(110)-oriented ScSbSe surface (space group P4/nmm), 8.0 Å film by SCAN+rVV10 -> computed band gap 0.00 eV
Ta2RuN3 (space group P-62m), (10-10) surface, 8.9 Å film by DFT-PBEsol -> surface energy 3.29 J/m²
InPO$_{4}$ (space group I4$_{1}$/amd), Ti$_{\mathrm{In}}$ center, 1 in 8 by DFT-HSE06 -> computed gap between filled and empty levels 3.071 eV, net spin moment of the cell 1 μB, largest spin moment on one atom 0.852 μB
(11-20)-oriented Al$_{4}$Cu surface (space group R-3m), 11.2 Å film by DFT-r2SCAN -> density of states within about 0.2 eV of the Fermi level 0.381 states/eV per atom
Rh2O3(II)-type Al$_{2}$O$_{3}$, Se$_{\mathrm{Al}}$ center, 1 in 16 by DFT-HSE06 -> computed widest gap near the Fermi level 2.166 eV, computed gap between filled and empty levels 2.166 eV, net spin moment of the cell 1 μB, largest spin moment on one atom 0.316 μB; vs experiment: undoped Al2O3 (phase not stated): band gap 8.7 eV
(001)-oriented Zn$_{4}$Ag surface (space group C2/m), 5.5 Å film by DFT-HSE06 (remark: doubtful: it includes the strain energy of another functional's geometry) -> surface energy 0.98 J/m²
RuMnTiSi (space group F-43m) by DFT-PBEsol -> density of states within about 0.4 eV of the Fermi level 0.838 states/eV per atom, spin polarisation near the Fermi level -51.08 %, largest spin moment on one atom 0.844 μB
(100)-oriented GaMgAs surface (space group C2), 3.7 Å film by DFT-r2SCAN -> surface energy 0.51 J/m²
(100)-oriented AlIn$_{2}$N$_{3}$ surface (space group I-4m2), 6.7 Å film by DFT-HSE06 -> mean distance to the nearest neighbour 1.977 Å, distance between the film's outermost nuclei 5.271 Å, shortest distance between two atoms 1.837 Å
Ge$_{3}$S$_{2}$Se (space group P2$_{1}$/m), Te$_{\mathrm{S}}$ center (site 2 of 2), 1 in 8 by DFT-HSE06 (remark: doubtful: it includes the strain energy of another functional's geometry) -> substitution energy 0.54 eV
HgTi, (101)-oriented slab, about 14 Å thick, with Cd for the outermost Hg by DFT-PBEsol (remark: doubtful) -> work function 4.43 eV
ordered Cd$_{0.5}$Zn$_{0.5}$S$_{0.5}$Se$_{0.5}$ (space group Pm), Se$_{\mathrm{S}}^{×}$ center (site 2 of 4), 32-atom cell by DSH -> computed widest gap near the Fermi level 2.360 eV, computed gap between filled and empty levels 2.360 eV; vs experiment: Cd0.5Zn0.5S0.5Se0.5 (wurtzite, P63mc): band gap 2.45 eV (film, 300 K, optical transmission)